Computed values

LiNbO3 (No. 99) by LAK -> average volume per atom 13.1 Å^3/atom; vs measured: LiNbO3 (R3c): volume = 10.62 Å³/atom (293 K, diffraction)
Ti3NiN (Cmcm) by HSE06 -> average volume per atom 12.5 Å^3/atom
Be3ZnS3Se (No. 156) by PBEsol -> average volume per atom 16.2 Å^3/atom
GaSn (No. 187) by rMS-RPBEl -> average volume per atom 23.0 Å^3/atom
Ba2Au4ZnGaIn2 (No. 21) by HSE06 -> average volume per atom 25.1 Å^3/atom
Cs4AgAuPAs (No. 8) by rev-vdW-DF2 -> average volume per atom 35.8 Å^3/atom
MoN2 (P-6m2) by MACE-MPA-0+D3(BJ) (machine-learned potential) -> average volume per atom 9.3 Å^3/atom
Sr3YO (Pm-3m) by TM -> average volume per atom 31.6 Å^3/atom
RuRh3Al4 (No. 123) by HSE06 -> average volume per atom 13.1 Å^3/atom
Mn2CoIn (F-43m) by PBEsol (remark: not the ground state) -> average volume per atom 13.9 Å^3/atom
Fe3Ni4Ga (No. 123) by HISS (remark: doubtful: it relaxed to a cell whose proportions differ from the given one's by over 8%) -> average volume per atom 11.9 Å^3/atom
Ti2WAl3 (No. 164) by LDA -> average volume per atom 15.0 Å^3/atom
ordered In0.25Ga0.5Al0.25Sb0.5As0.5 (No. 8) by HSE06 -> average volume per atom 27.3 Å^3/atom
TaWMo2P4 (No. 42) by r2SCAN -> average volume per atom 14.8 Å^3/atom
GaSbSSe3 (No. 1) by PBEsol -> average volume per atom 27.1 Å^3/atom
ordered Ta5Si0.5Ge0.5 (No. 12) by HSE06 -> average volume per atom 17.4 Å^3/atom
KSbTe2 (No. 166) by PET-OMAD-S+D3(BJ) (machine-learned potential) -> average volume per atom 32.8 Å^3/atom
orthorhombic Cu2GeSe3, +0.5% biaxial strain in the (010) plane by PBEsol -> average volume per atom 21.3 Å^3/atom; vs measured: unstrained Cu2GeSe3 (Cc): volume = 21.48 Å³/atom (293 K, diffraction)
B2 CoGa, +1% biaxial strain in the (111) plane by HSE06 -> average volume per atom 11.6 Å^3/atom; vs measured: unstrained CoGa (Pm-3m): volume = 11.98 Å³/atom (diffraction)
MgZnGeO4 (Cmc21) by MACE-MPA-0+D3(BJ) (machine-learned potential) -> average volume per atom 9.7 Å^3/atom
Sc2CuAgSn2S6 (No. 8) by PBEsol -> average volume per atom 20.4 Å^3/atom
Rh3PtGa2 (No. 10), +2% biaxial strain in the (001) plane by MACE-MPA-0 (machine-learned potential) -> average volume per atom 14.7 Å^3/atom
VSe2 (No. 160), at 2 GPa by r²SCAN+D3(BJ) -> average volume per atom 19.4 Å^3/atom
VMoSi3Ge (No. 8), +3% biaxial strain in the (100) plane by PET-MAD-S 1.6 (machine-learned potential) -> average volume per atom 13.9 Å^3/atom
wurtzite BP by r2SCAN -> average volume per atom 11.6 Å^3/atom; vs measured: BP (F-43m): volume = 11.77 Å³/atom (diffraction)
AuNi (Pm-3m) by r²SCAN+rVV10 -> average volume per atom 13.7 Å^3/atom
AlB2-type TaB2 (P6/mmm), -3% uniaxial strain along [11-20] by rMS-RPBEl -> average volume per atom 9.0 Å^3/atom; vs measured: unstrained TaB2 (P6/mmm): volume = 8.81 Å³/atom (diffraction)
ZrTa5Al3C3 (No. 8) by HSE03 -> average volume per atom 14.6 Å^3/atom
In4NAs3 (No. 25) by r2SCAN -> average volume per atom 24.6 Å^3/atom
ordered Ga2Te1.5Se1.5 (No. 1), at 2 GPa by HISS -> average volume per atom 26.9 Å^3/atom
Li3HF2 (No. 164) by MS0 -> average volume per atom 7.8 Å^3/atom
1T-TaTe2 (No. 164) by HSE06+D3(BJ) -> average volume per atom 24.4 Å^3/atom; vs measured: TaTe2 (C2/m): volume = 26.32 Å³/atom (diffraction)